[r²SCAN] MnCu2Zn in P4/mmm: DOS near E_F (about ±0.4 eV) = 0.420 states/eV per atom, highest spin moment of any atom = 3.732 μB
[PBEsol] tin zinc nitride (Sn3ZnN2) in P6_3/mmc: DOS near E_F (about ±0.4 eV) = 0.272 states/eV per atom
[PBEsol] MgV2O4 in Cmcm (remark: not the ground state): DOS near E_F (about ±0.4 eV) = 0.608 states/eV per atom, spin polarisation in the vicinity of the Fermi level = 73.34 %, Voigt–Reuss–Hill shear modulus = 90.71 GPa, isotropic Young's modulus in the Voigt–Reuss–Hill (VRH) scheme = 236.6 GPa, highest spin moment of any atom = 1.244 μB, Hill-averaged Poisson ratio = 0.304; vs expt.: MgV2O4 (tetragonally distorted spinel, I-4m2): ordered moment = 0.47 μB (for V, neutron diffraction)
[PBEsol] D024 TiPt3 in P6_3/mmc, [0001], [11-20] shear strain component = +2.25%: DOS near E_F (about ±0.4 eV) = 0.560 states/eV per atom, total energy per atom referenced to zero strain = 2.335 meV/atom, σ_shear = 2.233 GPa
[PBEsol] Pt-Au compound PtAu in Cmmm: DOS near E_F (about ±0.4 eV) = 0.635 states/eV per atom
[SOGGA] Ti2Ru2CoCuAl2 in P-4m2, P-4m2 site ordering, fraction of unlike pairs = 100%: DOS near E_F (about ±0.4 eV) = 0.563 states/eV per atom
[optB88-vdW] Nb2Mo3Se10 in Cm, -2.4% biaxial strain in the (001) plane: DOS near E_F (about ±0.4 eV) = 0.314 states/eV per atom
[OFR2] TaSn3S8 in P-3m1, -1% biaxial strain in the (0001) plane: DOS near E_F (about ±0.4 eV) = 0.170 states/eV per atom
[r²SCAN] Ti-Nb-Mo-Fe compound Ti4NbMo3Fe4 in P2/m, pressure: 4 GPa: DOS near E_F (about ±0.4 eV) = 0.945 states/eV per atom
[HSE06] Mn-Ni-Al compound MnNi5Al in P4/mmm (remark: not the ground state; doubtful: it relaxed to a cell whose proportions differ from the given one's by over 8%): DOS near E_F (about ±0.4 eV) = 0.386 states/eV per atom, spin polarisation in the vicinity of the Fermi level = -40.16 %, highest spin moment of any atom = 4.271 μB
[rev-vdW-DF2] ZrRe3S5Te3 in P3m1: DOS near E_F (about ±0.4 eV) = 0.818 states/eV per atom
[HSE06] Mg-Cd-Y-In compound MgCdY6In4 in P4/mmm: DOS near E_F (about ±0.4 eV) = 0.482 states/eV per atom
[r²SCAN] In2B5P3As4 in R3m, pressure: 3 GPa: DOS near E_F (about ±0.4 eV) = 0.189 states/eV per atom
[LDA] hafnium titanium telluride (HfTi2Te6) in P-31m, P-31m site ordering, fraction of unlike pairs = 67%: DOS near E_F (about ±0.4 eV) = 0.513 states/eV per atom
[HSE06+D3(BJ)] Pt3ZrTeSe7 in P3m1: DOS near E_F (about ±0.4 eV) = 0.122 states/eV per atom
[PBEsol] GeTe5 in Cmcm (remark: doubtful): DOS near E_F (about ±0.4 eV) = 0.477 states/eV per atom
[vdW-DF2] gold tin bismuth antimonide (Au6Sn2Bi3Sb) in Amm2, +1.6% [001] uniaxial strain, lateral dimensions fixed: DOS near E_F (about ±0.4 eV) = 0.423 states/eV per atom
[r2SCAN+rVV10] Hf3GeN2 in P6_3/mmc: DOS near E_F (about ±0.4 eV) = 0.294 states/eV per atom
[HSE06] Nb4Mo8IrRh3 in Cm: DOS near E_F (about ±0.4 eV) = 0.749 states/eV per atom
[BLYP] Ga-Al-Bi compound Ga5Al3Bi8 in Amm2, at the lattice parameters of Ga5Al3Sb8: DOS near E_F (about ±0.4 eV) = 0.055 states/eV per atom
[PBEsol] Au6Si2O7 in C2/m: DOS near E_F (about ±0.4 eV) = 0.145 states/eV per atom
[PBEsol] yttrium molybdenum oxide (Y3MoO6) in R-3 (remark: doubtful: a missing or small moment may come from starting with too little spin, or none): DOS near E_F (about ±0.4 eV) = 0.598 states/eV per atom
[r²SCAN] La-Lu-Ni compound La2LuNi9 in R-3m: DOS near E_F (about ±0.4 eV) = 0.932 states/eV per atom
[HSE06] Gd6GeTe3Se2 in C2/m (remark: not the ground state): DOS near E_F (about ±0.4 eV) = 0.344 states/eV per atom, spin polarisation in the vicinity of the Fermi level = 8.70 %, highest spin moment of any atom = 7.142 μB